DFT results

When B$_2$Ba$_2$CaS$_6$ [C2/m] is calculated with HSE, the lattice parameter a is 11.52 Å, the b lattice parameter is 6.550 Å, the cell parameter along the c axis is 8.068 Å, the density ρ is 3.295 g/cc, the average nearest-neighbor distance is 2.163 Å and the lattice parameter β (conventional cell) is 118.9 deg.

We ran GGA-PBEsol on the (101) surface of Pt2Ni3Al5 [P4/mmm] (11.6 Å film) and found that its γ$_{surf}$ is 2.26 J/m2.

When NiO$_2$Rb$_3$ [P4$_1$2$_1$2] is calculated with r²SCAN, the lattice parameter a is 6.279 Å and the cell parameter along the c axis is 14.50 Å. Measurements on it find a = 6.264, c = 14.742 Å (303 K, powder X-ray diffraction).

When Ni$_2$RhSc$_3$Si$_3$ [Amm2] is calculated with MS0, the electronic DOS in a window of about ±0.4 eV centered on the Fermi energy is 0.455 states/eV per atom.

We ran rev-vdW-DF2 on the (100) HfScSn surface [P4/nmm] (t$_{film}$ = 6.3 Å) and found that its electronic DOS in a window of about ±0.2 eV centered on the Fermi energy is 1.332 states/eV per atom.

We ran GGA-PBEsol on the (11$\bar{2}$0) F$_6$Mn$_2$Sn surface [P$\bar{3}$1m] (t$_{film}$ = 5.5 Å) and found that its maximum local spin moment is 4.178 Bohr magnetons.

When an Ag substitutional on Cu in Ca$_2$CuLa [P4mm] (on 1 of 8 sublattice sites) is calculated with BEEF-vdW, the electronic DOS in a window of about ±0.4 eV centered on the Fermi energy is 1.200 states/eV per atom.

We ran GGA-PBEsol on a neutral As self-interstitial in As$_2$Cu$_4$Sr [P4$_2$/mnm] (28-atom simulation cell) and found that its electronic DOS in a window of about ±0.4 eV centered on the Fermi energy is 0.277 states/eV per atom.